Computed values

Na1 Nb1 Se2 (P6$_3$/mmc) ((0001) biaxial strain, ε = -1.2%) was studied in PBEsol, where its mean atomic volume equals 19.6 Å³ per atom. In the lab, unstrained Na1 Nb1 Se2 (P63/mmc) shows a volume of 20.10 Å³/atom (diffraction).